First-principles data

compound & space group & case & theory & remark & result & measured \\
\hline
PdAuSe4 & P2/m & (10-1) surface, ending in half a plane of Pd over Se & r2SCAN & - & scalar surface stress ½ Tr f (positive if tensile) -0.3 N/m & - \\
ordered ZnSe0.75S0.25 & P-43m & point defect Se_{i} & r²SCAN with HSE06 band edges & - & no. of unpaired electrons for defect charge +2 0.00; no. of unpaired electrons for defect charge +1 1; no. of unpaired electrons for defect charge 0 0.00 & - \\
BiMn7O12 & Im-3 & - & r2SCAN & - & volume 10.3 Å3/atom & - \\
La2Au & Pnma & (101) surface, ending in La over Au & r2SCAN & - & surface energy per unit area 0.97 J m-2 & - \\
Al2O3 & C2/m & W migration by the interstitial mechanism, θ-phase, charge +2, unpaired electrons: 2 & r2SCAN & - & migration barrier height along [0 1 0] 1.10 eV; upper-bound migration barrier for 3D percolation 1.95 eV & - \\
Sr2ZnS3 & Pnma & point defect Sr_{Zn} & DD-RSH-CAM & - & (+2/+1) level relative to the valence band maximum 0.28 eV; (+2/+1) level's depth below the conduction band minimum 3.79 eV; (+1/0) level relative to the valence band maximum 0.45 eV; (+1/0) level's depth below the conduction band minimum 3.62 eV & - \\
ordered Ge0.4375Si0.5625 & P1 & (1-20)-oriented surface, top layer Ge3Si5, then Ge4Si4 and, on the other side, top layer Ge4Si4, then Ge3Si5 & r2SCAN & - & mean E_surf 1.45 J m-2; mean direction-averaged surface stress (tensile positive) 0.3 N/m & - \\
ordered In0.875Ga0.125P & F-43m & (100)-oriented surface, top layer half a plane of In, then 4 P & r²SCAN+rVV10 & - & In surface-atom displacement along the outward normal, referenced to the slab center -1.11 angstrom & - \\
CuNbO3F & P-1 & (010) surface, ending in O over Cu, from the bulk band edges & r2SCAN & - & electron affinity (EA) 5.60 eV & - \\
6R-tantalum disulfide & R3m & (0001)-oriented surface, top layer S, then Ta, S, S, Ta and S & r²SCAN+rVV10 & - & E_vac − EF 5.20 eV & TaS2 (P63/mmc): work function 5.6 eV \\
BaZrGeO5 & C2/c & (110)-oriented surface, top layer O, then Ba, from the bulk band edges & r2SCAN & - & E_vac − E_VBM 7.32 eV & - \\
BiTeI (bismuth telluroiodide) & P21/m & point defect I_{Te} & HSE06 & - & (+1/−1) level relative to the valence band maximum 1.47 eV; (+1/−1) level's depth below the conduction band minimum 0.26 eV & - \\
Gd6IrO12 & R-3 & (10-11)-oriented surface, top layer O, then O and Gd & r2SCAN & - & O surface-atom displacement along the outward normal, referenced to the slab center -0.14 angstrom & - \\
TlTbSe2 & R-3m & (0001)-oriented surface, top layer half a plane of Tl, then Se & r²SCAN+rVV10 & - & surface energy per unit area 0.33 J m-2 & - \\
YCo3O6 & C2/m & point defect Y_{Co}, 4h site at (0, 0.17, 0.5) & r²SCAN with HSE06 band edges & further charges may be stable & zero-phonon line energy E_ZPL for capture of a hole by the defect with charge -1 3.36 eV; Franck–Condon relaxation energy on hole trapping by the -1 charge state 0.65 eV; mean energy of the phonons coupled to hole capture by a centre of charge -1 66 meV; lower bound on the Huang–Rhys factor S for hole capture in charge state -1 9.7; classical activation energy for non-radiative capture of a hole by the defect with charge -1 2.85 eV; peak photon energy emitted if hole capture by the -1 charge state is radiative 2.71 eV & - \\
orpiment (arsenic trisulfide) & - & point defect Mg_{As}, 4e site (0.1, 0.31, 0.23) & HSE06 & - & (+3/+1) level relative to the valence band maximum 0.31 eV; (+3/+1) level's depth below the conduction band minimum 2.41 eV; (+1/−1) level relative to the valence band maximum 1.09 eV; (+1/−1) level's depth below the conduction band minimum 1.63 eV & - \\